Simulation summary

1. CuMnTeI (I212121): DFT (r2SCAN) atomic volume 30 Å^3/atom
2. SrCu2P4 (I4/mmm): HSEsol net magnetic moment μ 0.0 μB/atom
3. Mg2Ni5O8 (Immm): r²SCAN+U heat of formation -1.5 eV/atom
4. MnP-type ZrTe (Pnma): DFT-PBE density 7.35 g/cc, energy above the convex hull of competing phases 27 meV/atom, energy of cohesion 5.19 eV/atom, DOS at E_F 0.43 per eV per atom
5. NaAsTe2 (C2/c): DFT (r2SCAN) density 4.63 g/cc, energy above the convex hull of competing phases 19 meV/atom, energy of cohesion 2.56 eV/atom
6. CaCu2O3 (Pmmn): a test of r²SCAN's magnetic order (no splitting calculated) HSE06-calculated average altermagnetic (AM) splitting of opposite-spin bands 0.000 eV
7. K3Os2Ta2O13 (I4/mmm): DFT (r2SCAN) density 7.18 g/cc, energy above the convex hull of competing phases 122 meV/atom, energy of cohesion 5.57 eV/atom, DOS at E_F 0.32 per eV per atom
8. PaRh6GeAs3 (P-6m2): DFT (r2SCAN) density 11.10 g/cc, energy above the convex hull of competing phases 30 meV/atom, energy of cohesion 5.35 eV/atom, DOS at E_F 0.47 per eV per atom
9. CeZn2 (Imma): DFT-PBE atomic volume 21 Å^3/atom [experimental value: volume = 21.93 Å³/atom (diffraction)]
10. LaI2 (P63/mmc): r²SCAN+rVV10 highest magnetic moment on any atom 0.37 Bohr magnetons, J_s 0.00 T, energetic preference for ferromagnetism over the lowest-lying alternative ordering -2 meV per magnetic atom
11. AgHg2GaF6 (P-1): DFT (r2SCAN) net magnetic moment μ 0.0 μB/atom
12. BaZn2 (Imma), compare: mixture: RPBE GGA-RPBE atomic volume 28.34 Å^3/atom, RPBE formation energy -0.203 eV/atom
13. Li2MnI6 (R-3): r²SCAN+rVV10 net magnetic moment μ 0.3 μB/atom
14. CdCN2 (R-3m): AFQMC on cohesion (with the RPA's size correction) cohesive energy from auxiliary-field quantum Monte Carlo 4.52 eV/atom, fraction of the cohesive energy due to electron correlation 44 %
15. K3TaSe6 (P1): DFT (r2SCAN) net magnetic moment μ 0.0 μB/atom
16. CoFeO(AsO4) (C2/c): a study of an altermagnet's splitting in HSE06 (with r²SCAN+U's k-mesh correction) (remark: from a coarse k-mesh) HSE06-calculated average altermagnetic (AM) splitting of opposite-spin bands 0.074 eV